First-principles data

At the BEEF-vdW, with its ensemble's spread level, FeAl2O4 (space group Fd-3m) shows an energy of formation of -2.4 eV per atom. Experiment gives it a formation enthalpy of -470 kcal/mol (298 K).
At the RPBE level, cubic tantalum monocarbide shows an isotropic shear modulus of 213 GPa, an isotropic Young's modulus of 521 GPa, an isotropic Poisson's ratio of 0.224, an elastic constant C11 of 696 GPa, an elastic constant C12 of 123 GPa and an elastic constant C13 of 123 GPa. When TaC (Fm-3m) is measured, the shear modulus is 216 GPa (room-temperature experiment of Brown et al. 1966), the Young's modulus is 560 GPa, the Poisson's ratio is 0.24 (298 K), the C11 is 595 GPa (B1, single crystal, ultrasonics) and the C12 is 150 GPa (B1, single crystal, neutron data).
According to r²SCAN, D022 TaPd3 (space group I4/mmm) has a volume of 15 Å³ per atom. As measured, it has a volume of 15.01 Å³/atom (diffraction).
According to r2SCAN+rVV10, haydeeite (Cu3Mg(OH)6Cl2) has a net moment of 0.2 μB per atom.
According to DFT-LDA, orthorhombic CZSiS has an energy of formation of -0.6 eV per atom.
At the vdW-DF3-opt2 level, KSb5S8 (space group #7) shows a volume of 25 Å³ per atom.
According to PBE0, InPS4 (space group I-4) (on the r2SCAN structure) has a computed least direct gap of 4.33 eV. Measurements on InPS4 (I-4) find a band gap of 3.44 eV.
According to HSE06+D3, Ag7PbP3S12 (space group #14) has a computed band gap of 2.6 eV. In experiments on Ag7PbP3S12 (monoclinic), the band gap is 2.09 eV.
According to QSGW, NaAsS2 (space group #14) (on the r2SCAN structure) has a computed least direct gap of 3.03 eV. In experiments on it, the band gap is 2.23 eV.
According to PBEsol with ACBN0's U's, BaHgS2 (space group #26) (on the r2SCAN+rVV10 structure) has a computed band gap of 1.8 eV.
According to revTPSS, AuCu3-type YPd3 has a volume of 17 Å³ per atom. Experimentally, it has a volume of 16.74 Å³/atom (diffraction).
At the PBE+D3 level, hcp yttrium shows a longitudinal speed of sound of 4.09 km/s, a transverse speed of sound of 2.41 km/s and a Debye temperature of 251 K. In experiments on it, the longitudinal speed of sound is 4280 m/s (α), the transverse speed of sound is 2420 m/s (α) and the Debye temperature is 268 K (calorimetric, low-temperature specific heat).
According to r²SCAN, rutile TiO2 (space group P42/mnm) has an isotropic shear modulus of 120 GPa, an isotropic Young's modulus of 307 GPa, an isotropic Poisson's ratio of 0.282, an elastic constant C11 of 291 GPa, an elastic constant C12 of 198 GPa and an elastic constant C13 of 165 GPa. Experimentally, it has a shear modulus of 111 GPa (rutile), a Young's modulus of 290 GPa (rutile), a Poisson's ratio of 0.27 (rutile, isotropic average), a C11 of 273 GPa (rutile, single crystal, 293 K), a C12 of 177 GPa (rutile, 298 K) and a C13 of 146 GPa (rutile, 298 K).
At the optB88-vdW level, Hf2SnC MAX phase (space group P63/mmc) shows a bulk modulus of 143 GPa. As measured, Hf2SnC (P63/mmc) has a bulk modulus of 169 GPa (MAX phase).
At the r2SCAN+D3 level, rock-salt NaCl shows a computed least direct gap of 6.09 eV. In experiments on NaCl (Fm-3m), the band gap is 8.9 eV.
According to HSE, KH3Se2O6 (space group Pbcn) has a lattice constant a of 16.452 Å, a lattice constant b of 6.468 Å and a lattice constant c of 6.480 Å.